First-principles data

monoclinic MoO2 in P2_1/c / r2SCAN / atomic volume 10.9 Å³/atom [experiment: volume = 10.83 Å³/atom (diffraction)]
TmPt2Al in Fm-3m / PBE / atomic volume 17.7 Å³/atom
pyrite-type MgTe2 / r2SCAN+rVV10 / atomic volume 29.1 Å³/atom [experiment: volume = 28.89 Å³/atom (diffraction)]
triclinic I2 O12 Sr5 in P1 / PBE / atomic volume 15.9 Å³/atom
orthorhombic Ba2 Mo1 O4 in Immm / r2SCAN+U / atomic volume 15.8 Å³/atom
orthorhombic Rh1 Sb1 Se1 in Pmn2_1 / r2SCAN+D4 / atomic volume 20.6 Å³/atom
hexagonal La1 Rh1 in P6_3/mmc / r2SCAN / atomic volume 29.9 Å³/atom
BiF5 in Pmmn / r2SCAN+D4 / atomic volume 14.6 Å³/atom [experiment: BiF5 (I4/m): volume = 15.26 Å³/atom (diffraction)]
Cu2MnF6 in P21/c / r2SCAN / atomic volume 11.8 Å³/atom
monoclinic Cu1 F6 Ti1 in P2_1/c / r2SCAN+U / atomic volume 12.8 Å³/atom
rhombohedral La1 Li1 S2 in R-3m / r2SCAN+rVV10 / atomic volume 22.9 Å³/atom
triclinic F6 Mn1 V1 in P-1 / r2SCAN+U / atomic volume 13.3 Å³/atom
Li3Zn2H5(BH4)2 in C2 / PBE / atomic volume 10.4 Å³/atom
tetragonal Be3 H8 Mg1 in P-4 / r2SCAN / atomic volume 9.7 Å³/atom
trigonal Al1 H1 Si1 Sr1 in P3m1 / r2SCAN+rVV10 / atomic volume 18.9 Å³/atom
orthorhombic Ba1 Bi1 Li1 in Pnma / PBE / atomic volume 32.7 Å³/atom
LuCuMg3S5 in Cmcm / r2SCAN / atomic volume 18.0 Å³/atom
tetragonal B14 Ca3 Si2 in I4/mmm, no spin / r2SCAN / atomic volume 10.7 Å³/atom
rhombohedral O3 Pb1 Ti1 in R-3 / r2SCAN+rVV10 / atomic volume 15.2 Å³/atom [experiment: O3 Pb1 Ti1 (P4mm): volume = 12.63 Å³/atom (diffraction)]
LuPb3 in I4/mmm / r2SCAN / atomic volume 28.3 Å³/atom
CaSO4 in P213 / r2SCAN / atomic volume 16.1 Å³/atom [experiment: CaSO4 (Cmcm): volume = 12.63 Å³/atom (diffraction)]
tetragonal ordered Mg0.5Zn0.5F2 in I4_1/a / r2SCAN+rVV10 / atomic volume 10.6 Å³/atom
hexagonal Au1 Ba3 in P6_322 / r2SCAN / atomic volume 53.5 Å³/atom
ferroelectric orthorhombic HfO2 / r2SCAN / atomic volume 11.1 Å³/atom [experiment: HfO2 (P21/c): volume = 11.53 Å³/atom (diffraction)]
orthorhombic Cu1 K1 Se2 in Pmmm / r2SCAN / atomic volume 27.2 Å³/atom
Rb2BaCrBr6 in P-1 / r2SCAN+rVV10 / atomic volume 33.9 Å³/atom
NaGa4 in I4/mmm / r2SCAN / atomic volume 19.6 Å³/atom [experiment: volume = 20.17 Å³/atom (diffraction)]
orthorhombic Ba1 Sr2 Te4 in Immm / r2SCAN+rVV10 / atomic volume 39.3 Å³/atom
LiAcGeO4 in I-4 / r2SCAN / atomic volume 13.9 Å³/atom
trigonal Al2 F9 Tl3 in P-3m1 / r2SCAN / atomic volume 15.0 Å³/atom
monoclinic Sb in C2/c / PBE / atomic volume 30.7 Å³/atom [experiment: Sb (R-3m): volume = 29.96 Å³/atom (4 K, diffraction)]
rhombohedral Ba2 Hf1 O6 Th1 in R-3 / r2SCAN / atomic volume 16.4 Å³/atom